Task: estimate the RPBE result for rock-salt LaP in Fm-3m (+2.4% biaxial strain in the (001) plane).
Answer: energy relative to the unstrained cell 15.46 meV/atom and mean in-plane stress, positive in tension 3.397 GPa

Q: What does MACE-MPA-0 (machine-learned potential) give for FeSi-type cobalt monosilicide?
A: The bulk modulus is 254 GPa.
When it is measured, the bulk modulus is 207 GPa.

Task: estimate the PBEsol result for Ti2ZnSn intermetallic in Pmmm (at p = 1.5 GPa).
Answer: volume 16.5 Å³ per atom

Q: What does LDA give for ZnSiO3 (zinc metasilicate) in R32 (+3.6% [0001] uniaxial strain) (remark: doubtful)?
A: The hole mass (harmonic mean over directions) is 1.264 m_e.

Task: estimate the r2SCAN+D3(BJ) result for ordered Sc0.5Al0.5N in P4/mmm ((100) biaxial strain, ε = -0.8%).
Answer: energy relative to the unstrained cell 2.297 meV/atom and mean in-plane stress, positive in tension -4.708 GPa

Task: estimate the PBE result for the europium palladium platinum arsenide EuPdPtAs2 in P4/nmm ((001) biaxial strain, ε = -1.5%).
Answer: strain normal to the (001) plane 1.992 %

Q: What does revPBE give for the cobalt nickel platinum silicide Co2Ni2PtSi3 in Pm?
A: The density of states within about 0.2 eV of the Fermi level is 0.672 states/eV per atom, the spin polarisation near the Fermi level is -17.58 % and the largest spin moment on one atom is 0.872 μB.

Task: estimate the GFN1-xTB (tight binding) result for HfSi4C5 in I-4.
Answer: elastic constant C33 261.0 GPa and elastic constant C44 115.8 GPa